Calculated properties

cubic Ag₂O | HSEsol | calculated band gap: 1.19 eV [experiment: band gap = 1.4 eV (direct, approximate)]
orthorhombic SrH₂ | CHGNet 0.3.0 (machine-learned potential) | volume: 14.7 Å³ per atom [experiment: volume = 14.93 Å³/atom (293 K, diffraction)]
hexagonal GaPtMn (space group P6₃/mmc), -1% uniaxial deformation along [1-100] | DFT-PBEsol | lattice constant a: 4.270 Å | lattice constant c: 5.342 Å | density: 12.49 g/cm³ | mean distance to the nearest neighbour: 2.536 Å | shortest distance from Mn to its first shell of neighbours: 2.671 Å | longest distance from Mn to its first shell of neighbours: 2.828 Å [experiment: unstrained GaPtMn (P63/mmc): a = 4.334, c = 5.583 Å (single crystal, 300 K, single-crystal X-ray diffraction)]
tetragonal Pb₂CGe (space group P-4m2) | DFT-PBEsol | lowest optical phonon at the zone centre (negative if imaginary): 37.47 cm⁻¹
α-LiGaO2 (space group R-3m) | HSE06@PBE | calculated band gap: 6.18 eV [experiment: LiGaO2 (orthorhombic, Pna21): band gap = 5.6 eV]
monoclinic Ru₃Sb₄ (space group C2/m) | DFT-PBEsol | density of states within about 0.2 eV of the Fermi level: 0.574 states/eV per atom
B2 RhZr | DFT-PBE | bulk modulus: 165 GPa
hexagonal ordered YIn₀.₅Ga₀.₅S₃ (space group P-6m2) | DFT-r2SCAN | density: 3.880 g/cm³ | mean distance to the nearest neighbour: 2.531 Å | lattice constant a: 4.226 Å | lattice constant c: 15.35 Å | mean distance from the Y site to its 6 nearest neighbours: 2.773 Å
hexagonal InN | DFT-PBEsol | elastic constant C44: 47.53 GPa | Poisson's ratio (Hill average): 0.325 | Vickers hardness (empirical estimate): 8.105 GPa | longitudinal speed of sound in a polycrystal: 5.472 km/s | transverse speed of sound in a polycrystal: 2.789 km/s | elastic Debye temperature: 373.1 K [experiment: Vickers hardness = 11.2 GPa, Debye temperature = 660 K (wurtzite, calorimetric, calorimetry); InN (P63mc): C44 = 55 GPa (film, grazing-incidence inelastic x-ray scattering)]
trigonal HgPbS₂ (space group P3m1) | HSE06@PBE | calculated smallest direct gap: 1.614 eV
tetragonal Pt₃PdSi₄ (space group I4mm) | MACE-MPA-0 (machine-learned potential) | elastic constant C44: 71.46 GPa | Poisson's ratio (Hill average): 0.333 | longitudinal speed of sound in a polycrystal: 4.861 km/s | transverse speed of sound in a polycrystal: 2.432 km/s | elastic Debye temperature: 334.3 K
orthorhombic Ga₂InP₃ (space group Imm2), +2% isotropic strain within the (001) plane | DFT-PBEsol | energy relative to the unstrained cell: 6.062 meV/atom | mean in-plane stress, positive in tension: 2.248 GPa
HfNb2CrC4 (space group R3m) | DFT-PBEsol | density of states within about 0.2 eV of the Fermi level: 0.448 states/eV per atom | spin polarisation near the Fermi level: 23.99 % | largest spin moment on one atom: 1.440 μB
NiAs-type MnSe (space group P6₃/mmc), +1% uniaxial deformation along [1-100] | DFT-PBE (remark: without LO-TO splitting) | highest zone-center phonon frequency: 194 cm⁻¹
rhombohedral AlInO₃ (space group R-3c) | DFT-PBEsol | elastic constant C44: 93.04 GPa | Poisson's ratio (Hill average): 0.328 | longitudinal speed of sound in a polycrystal: 6.867 km/s | transverse speed of sound in a polycrystal: 3.474 km/s | elastic Debye temperature: 539.0 K
rock-salt GaP (space group Fm-3m) | MACE-MPA-0 (machine-learned potential) | bulk modulus: 92 GPa [experiment: GaP (cubic, F-43m): bulk modulus = 89 GPa]